How well do first-principles methods describe Ca11Re4O24 (I41)?

Volume
- measured: 12.64 Å³/atom (diffraction)
- calculated, r²SCAN: 12.68 Å³/atom